Calculated properties

Compound & Symmetry & Case & experimental value & Method & Remark & Result \\
\hline
Fe$_2$BaSi$_2$ & I4/mmm, tetragonal & (101) face, 3.8-Å-thick slab & - & LDA & - & magnetic moment 0.72 μB per atom \\
NbSeTe & R3m, rhombohedral & 2D slab, 3-layer-thick film & - & rVV10 & - & cleavage energy 0.53 J/m² \\
lanthanum scandate & P$\bar{6}$m2, hexagonal & neutral V$_{\mathrm{La}}$ defect, calculated in a cell of 45 atoms & undoped LaScO3 (Pnma): band gap 6.0 eV (onset of optical conductivity) & r2SCAN & - & theoretical widest gap near the Fermi level 2.440 eV; theoretical gap between filled and empty levels 0.000 eV \\
AlGa$_2$Pt$_2$ & P$\bar{3}$m1, trigonal & - & - & PET-OMAD-S (machine-learned potential) & without LO-TO splitting & highest zone-center phonon 315 cm⁻¹ \\
Hf$_6$TeS & I222, orthorhombic & - & - & optPBE-vdW & - & formation energy -0.48 eV per atom \\
VPd2Cu & P4/mmm & - & - & HSE06 & doubtful & mean Fermi velocity 4.761 10⁵ m/s \\
Rh$_3$Mg$_2$Si & Cmmm, orthorhombic & (010) face, 19.0-Å-thick slab & - & r²SCAN+SOC & - & density of states within about 0.2 eV of the Fermi level 0.297 states/eV per atom \\
SnCdPb$_3$Te$_5$ & Cm, monoclinic & (010) face, 4.5-Å-thick slab & - & HSE06 & - & ionization energy 5.32 eV \\
W$_4$NbTiN$_6$ & Pmm2, orthorhombic & S$_{\mathrm{N}}$ defect (site 1 of 4), 1 of 12 replaced & - & PBEsol & - & substitution energy 2.17 eV \\
Al$_4$Co$_2$Ir & Cmmm, orthorhombic & - & - & LDA & - & volume 13.2 Å³ per atom \\
Ga$_2$ZnAgSc$_4$ & R$\bar{3}$m, rhombohedral & - & - & HISS & - & density of states within about 0.4 eV of the Fermi level 0.445 states/eV per atom \\
InScS$_3$ & Cmc2$_1$, orthorhombic & 2D slab, 2-layer-thick film & - & rVV10 & doubtful & electron effective mass 0.66 electron masses \\